crystal & symmetry & case & method & remark & result & measured \\
\hline
Ga$_2$MoSc & Pmm2 & ε$_{biax}$ = +2% in the (001) plane & PBEsol & - & distance from Ga to its farthest first-shell neighbor 3.127 Å; lattice strain perpendicular to the (001) planes -1.728 % & - \\
ordered AlAs$_{0.5}$Sb$_{0.5}$ & P3m1 & +2% axial strain along [1$\bar{1}$00] at fixed cross-section & LDA & - & lowest zone-centre optic mode frequency (negative when imaginary) 40.88 cm⁻¹ & - \\
hexagonal CdTe & - & ε$_{biax}$ = -0.5% in the (0001) plane & PBEsol & - & strain energy per atom 0.521 meV/atom; mean in-plane stress σ$_∥$ (positive = tensile) -0.373 GPa & - \\
MoVSe4 & P-6m2 & - & PBE+D3(BJ) & - & theoretical density 6.573 g cm⁻³; average nearest-neighbor distance 2.504 Å; a-axis lattice constant 3.285 Å; cell parameter along the c axis 12.51 Å; ⟨d$_{NN}$⟩ (Se site, 3-fold coordination) 2.504 Å & - \\
CoFe$_2$Pd & P4/mmm & ε$_{biax}$ = -1.5% in the (001) plane & r²SCAN & - & density of states N(E) averaged over approximately E$_F$ ± 0.2 eV 0.405 states/eV per atom; mean carrier speed at the Fermi energy 5.307 10⁵ m/s; degree of spin polarisation around E$_F$ -41.39 %; maximum local spin moment 3.161 Bohr magnetons & - \\
Nb5Al2C3 & R-3m & +0.75% biaxial strain in the (0001) plane & PBEsol & doubtful & strain energy per atom 1.826 meV/atom & - \\
MoWS4 & P-6m2 & - & PBE & - & theoretical smallest direct gap 1.546 eV & Mo0.5W0.5S2 (alloy, 2H, P63/mmc): smallest direct gap 1.94 eV (80 K, reflectance spectroscopy) \\
Bi5GaSe4Te5 & P3m1 & - & r2SCAN+D3(BJ) & - & ΔH$_f$ -0.3 eV per atom & - \\
AlGaNP & P3m1 & - & LDA & - & cell volume per atom 15 Å³ per atom & - \\
Cs$_3$F$_6$Yb & Fm$\bar{3}$m & - & r2SCAN+rVV10 & - & cell volume per atom 23 Å³ per atom & - \\
ordered Ta$_{0.5}$Nb$_{0.5}$C & P$\bar{6}$m2 & ε$_{biax}$ = -2.4% in the (0001) plane & PET-OMat-S (machine-learned potential) & - & strain energy per atom 24.44 meV/atom; mean in-plane stress σ$_∥$ (positive = tensile) -14.36 GPa & - \\
H & I4/mmm & ε_[001] = +1.2%, uniaxial & HSE06 & - & theoretical smallest direct gap 11.24 eV & unstrained H2 (P63/mmc): band gap 14.5 eV (vacuum-ultraviolet absorption) \\